Simulation summary

[GGA-PBEsol] cubic Nb3HfN4 in Pm-3m: mean atomic volume = 11 Å^3/atom
[rev-vdW-DF2] monoclinic PdSeS in P21/c: mean atomic volume = 20 Å^3/atom
[PET-OMat-S (machine-learned potential)] monoclinic Co2PtZrSi4 in Pm, 8 GPa: mean atomic volume = 13 Å^3/atom
[GGA-PBE] orthorhombic TiNbGe2Si2 in F222: mean atomic volume = 15 Å^3/atom
[GGA-PBEsol] cubic perovskite SnCsCl3: mean atomic volume = 34 Å^3/atom; vs measured: volume 33.35 Å³/atom (diffraction)
[SevenNet-0 (machine-learned potential)] rhombohedral SnSi7C8 in R3m: mean atomic volume = 11 Å^3/atom
[vdW-DF-C09] tetragonal HfSrO3 in P4/mbm: mean atomic volume = 14 Å^3/atom
[r2SCAN meta-GGA] monoclinic W2Ta2CN in P2/m: mean atomic volume = 13 Å^3/atom
[RPBE] trigonal YF3 in P-3m1: mean atomic volume = 15 Å^3/atom; vs measured: YF3 (Pnma): volume 11.95 Å³/atom (diffraction)
[GGA-PBEsol] LaYAl2O6 in I-42m, +0.8% uniaxial strain along [100]: mean atomic volume = 10 Å^3/atom
[rev-vdW-DF2] monoclinic PdBrCl in Cc, -2% axial strain in the [100] direction: mean atomic volume = 25 Å^3/atom
[GGA-PBEsol] monoclinic Pd3Co5 in Pm: mean atomic volume = 12 Å^3/atom
[PBEsol+D3] orthorhombic Na2SiO3 in Cmc21: mean atomic volume = 13 Å^3/atom; vs measured: volume 12.58 Å³/atom (diffraction)
[PBE+D3(BJ)] hexagonal SnZnN2 in P-6m2: mean atomic volume = 15 Å^3/atom
[PET-OMat-S (machine-learned potential)] orthorhombic CrWNb2N4 in Amm2, under biaxial strain of -1% in the (001) plane: mean atomic volume = 10 Å^3/atom
[DFT-LDA] Ta2O5 in Cmmm, started as P2/m: mean atomic volume = 14 Å^3/atom; vs measured: Ta2O5 (Pmmm): volume 12.73 Å³/atom (diffraction)
[MACE-MPA-0 (machine-learned potential)] trigonal HgSiBi2 in P3m1: mean atomic volume = 36 Å^3/atom
[GGA-PBE] MnFePtCo9 in P3m1, +2% biaxial strain in the (0001) plane: mean atomic volume = 12 Å^3/atom
[PET-OMAD-S (machine-learned potential)] ilmenite TiCdO3 in R-3: mean atomic volume = 12 Å^3/atom; vs measured: volume 11.85 Å³/atom (diffraction)
[PET-OMat-S+D3(BJ) (machine-learned potential)] monoclinic MoW2S3Se3 in Cm, under biaxial strain of +0.8% in the (001) plane: mean atomic volume = 19 Å^3/atom
[DFT-LDA] tetragonal Cu2Mg3O4Cl2 in I4/mmm, 3 GPa: mean atomic volume = 12 Å^3/atom
[GGA-PBEsol] orthorhombic Pt3Zn2La in Cmmm, -0.8% axial strain in the [010] direction: mean atomic volume = 18 Å^3/atom
[GGA-PBE] orthorhombic SnSiO4 in Cmmm, under biaxial strain of +1.5% in the (001) plane: mean atomic volume = 10 Å^3/atom
[GGA-PBE] tetragonal SnZnCu2Se4 in I-42m: mean atomic volume = 24 Å^3/atom; vs measured: volume 22.93 Å³/atom (diffraction)